Simulation summary

## NiPd4GaGe2 (space group I4/mcm), non-spin-polarized
r2SCAN meta-GGA results
V/N: 14.3 A^3/atom

## TiMoH4 (space group R-3m)
r2SCAN meta-GGA results
V/N: 7.1 A^3/atom

## LuIrGe (space group Pnma)
r²SCAN+rVV10 results
V/N: 17.6 A^3/atom
lab value: volume = 17.65 Å³/atom (diffraction)

## bismuth trifluoride (BiF3) (space group P63/mmc)
r²SCAN+rVV10 results
V/N: 12.7 A^3/atom
lab value: BiF3 (Fm-3m): volume = 12.09 Å³/atom (295 K, diffraction)